First-principles data

- K2CuNbSe4 in Fddd: GGA-PBE calculated Eg^dir 1.80 eV
- LaMnON in Pmmn, No. 59: HSE06 hybrid DFT calculated Eg^dir 2.10 eV
- Lu2O2S in P-3m1: HSE06 hybrid DFT calculated Eg^dir 4.20 eV, density 8.87 g/cm3; vs measured: optical gap = 4.48 eV (at an unstated temperature, by diffuse reflectance, on a powder), density = 9.02 g/cm³ (hexagonal)
- Ca2AlVO6 in R-3, No. 148: r2SCAN+U calculated Eg^dir 1.89 eV
- KLaS2 in P-3m1, No. 164: HSE06 hybrid DFT calculated Eg^dir 3.82 eV
- K2Se3 in Pnma: HSE06 hybrid DFT calculated Eg^dir 1.77 eV, density 3.29 g/cm3; vs measured: K2Se3 (Cmc21): density = 3.31 g/cm³ (directly measured, not X-ray density)
- KBeH3 in Pnma: HSE06 hybrid DFT calculated Eg^dir 5.42 eV
- NaNbO3 in R3c, No. 161: HSE06 hybrid DFT calculated Eg^dir 4.37 eV, density 4.56 g/cm3, energy relative to the most stable decomposition products 12 meV atom⁻¹; vs measured: NaNbO3 (Pbcm): smallest direct gap = 4.45 eV (295 K, spectroscopic ellipsometry); NaNbO3 (orthorhombic, Pbcm): density = 4.55 g/cm³